Calculated properties

formula, space group, system, theory, remark, result, measured
cubic NaTaO3, Pm-3m, "+3% biaxial strain in the (001) plane, other dimensions held", r²SCAN, -, "energy relative to the unstrained cell 34.31 meV/atom; mean in-plane stress, positive in tension 14.06 GPa", -
HfTi3Si8, Amm2, -, optB88-vdW, -, density of states within about 0.4 eV of the Fermi level 0.293 states/eV per atom, -
CuS2Sb, "R3m, no. 160", -, PET-OMAD-S (machine-learned potential), without LO-TO splitting, highest zone-center phonon frequency 346 cm-1, "CuS2Sb (chalcostibite, Pnma): highest zone-centre phonon = 335 cm⁻¹ (film, Raman)"
MgO, "Fm-3m, no. 225", under biaxial strain of -1.2% in the (001) plane, GGA-PBE, -, lowest optical phonon at the zone centre (negative if imaginary) 341.3 cm⁻¹; mean electronic relative permittivity 3.143; long-wavelength refractive index (mean over directions) 1.773; birefringence (extraordinary less ordinary index) 0.014, "unstrained MgO (fcc, Fm-3m): refractive index = 1.736 (at 589 nm); unstrained MgO (rocksalt, Fm-3m): electronic permittivity = 2.95 (single crystal, 295 K, infrared reflectance)"
Ag2GePbS4, "I-4, no. 82", -, PET-MAD-S 1.6 (machine-learned potential), -, volume 25 Å³/atom, -
SeZn, "P4/nmm, no. 129", -, PET-MAD-S 1.6+D3(BJ) (machine-learned potential), without LO-TO splitting, highest zone-center phonon frequency 249 cm-1, "SeZn (zinc blende, F-43m): highest zone-centre phonon = 205 cm⁻¹ (powder, 300 K, Raman scattering)"
AgLiTa2S6, Cmmm, -, MACE-MPA-0 (machine-learned potential), -, bulk modulus 79 GPa, -
GaInN2, R-3m, -, MACE-MPA-0 (machine-learned potential), without LO-TO splitting, highest zone-center phonon frequency 537 cm-1, -
CTi, "Fm-3m, no. 225", at the lattice parameters of TiN, MACE-MPA-0 (machine-learned potential), -, shear modulus (Hill average) 239.4 GPa; Young's modulus (Hill average) 588.0 GPa; elastic constant C11 784.3 GPa; elastic constant C12 148.8 GPa; elastic constant C44 197.8 GPa; Poisson's ratio (Hill average) 0.228, "unstrained CTi (Fm-3m): shear modulus = 192.9 GPa (isotropic average), Young's modulus = 450 GPa (refractory fibre), Poisson's ratio = 0.19; unstrained CTi (NaCl structure, Fm-3m): C11 = 500 GPa, C12 = 113 GPa; unstrained CTi (cubic, Fm-3m): C44 = 175 GPa (single crystal, 298 K)"
BaBr2Fe2P2, "C2/m, no. 12", -, PBEsol+U, -, largest spin moment on one atom 2.634 μB, -
AlBi2O6Y, "P4/mmm, no. 123", -, WC, doubtful: it includes the strain energy of another functional's geometry, formation energy -2.0 eV/atom, -
pyrite-type P2Pt, -, -, GGA-PBEsol, -, theoretical band gap 1.2 eV, -
Mn2O7Sb2, "Fd-3m, no. 227", -, GGA-PBEsol, not the ground state, bulk modulus 194 GPa, -
CoAgAl, P3m1, +2.4% biaxial strain in the (0001) plane, r²SCAN, -, net magnetic moment 0.5 μB/atom, -
Mg2PdZn, "P4/mmm, no. 123", -1% [110] uniaxial strain, GGA-PBEsol, -, lowest optical phonon at the zone centre (negative if imaginary) 100.2 cm⁻¹, -
Pd3Rb2Se4, "Fddd, no. 70", -, GGA-PBEsol, -, lattice constant a 6.346 Å; lattice constant b 11.07 Å; lattice constant c 26.94 Å; density 5.656 g/cm³; mean distance to the nearest neighbour 2.707 Å, "a = 6.353, b = 11.076, c = 27.092 Å (powder X-ray diffraction, on the paper's own axes)"
Mo5N6Ti, "C2/m, no. 12", -, GGA-PBEsol, -, theoretical band gap 0.0 eV, -
Ru2TaTi, "P4/mmm, no. 123", "+3% (100) biaxial strain, out-of-plane dimension fixed", MACE-MPA-0 (machine-learned potential), -, "energy relative to the unstrained cell 37.45 meV/atom; mean in-plane stress, positive in tension 12.33 GPa", -
Ba2O6PbZr, "P4/mmm, no. 123", -1% [110] uniaxial strain, PET-OMat-S+D3(BJ) (machine-learned potential), -, volume 15 Å³/atom, -
GeO4Sn, "Cmmm, no. 65", under biaxial strain of -1% in the (001) plane, CHGNet 0.3.0 (machine-learned potential), -, lowest optical phonon at the zone centre (negative if imaginary) 68.91 cm⁻¹, -
AuNiPdSn, "P3m1, no. 156", under biaxial strain of -2% in the (11-20) plane, GGA-PBEsol, "doubtful: the k-mesh, or the interpolation on it, may be too coarse", density of states within about 0.2 eV of the Fermi level 0.496 states/eV per atom, -
F3Li2Na, "Immm, no. 71", pressure: 6 GPa, GGA-PBEsol, -, theoretical smallest direct gap 8.050 eV, -
AlIn3N4, "Cm, no. 8", -, PW91, -, theoretical band gap 0.4 eV, -
AsPTa2, "Imm2, no. 44", +0.5% [010] uniaxial strain, GGA-PBE, -, longest distance from Ta to its first shell of neighbours 2.627 Å; mean transverse strain -0.182 %, -
α-GeS, -, -, HSE06@PBE, -, theoretical smallest direct gap 1.764 eV, "smallest direct gap = 1.59 eV (single crystal, 295 K, photoreflectance)"
CrHfN4Ti2, "Pmmm, no. 47", under biaxial strain of -1% in the (001) plane, GGA-PBEsol, -, longest distance from Ti to its first shell of neighbours 2.184 Å; strain normal to the (001) plane 0.649 %, -
O6Pb2TiZr, "Pmm2, no. 25", -, SevenNet-l3i5+D3(BJ) (machine-learned potential), -, formation energy -2.4 eV/atom, -
Ge5Pb4Sn, "I-4, no. 82", -, r²SCAN, -, density of states within about 0.2 eV of the Fermi level 0.103 states/eV per atom, -
A-site-ordered perovskite BaCo2LaO6, "P4/mmm, no. 123", -, GGA-PBE, -, lattice constant a 3.917 Å; lattice constant c 7.655 Å; density 6.928 g/cm³; mean distance to the nearest neighbour 2.091 Å, "a = 3.9, c = 7.716 Å (X-ray powder diffraction)"
GaYN2, P3m1, -, GGA-PBE, -, shear modulus (Hill average) 38.22 GPa; Young's modulus (Hill average) 103.5 GPa; elastic constant C11 176.1 GPa; elastic constant C12 83.92 GPa; elastic constant C13 94.99 GPa, -
NbTiSi4, C2/m, -, GGA-PBE, doubtful: it includes the strain energy of another functional's geometry, formation energy -0.5 eV/atom, -
Al3O6Y, "C2/m, no. 12", under biaxial strain of -0.75% in the (001) plane, MACE-MPA-0 (machine-learned potential), -, "energy relative to the unstrained cell 1.369 meV/atom; mean in-plane stress, positive in tension -2.527 GPa", -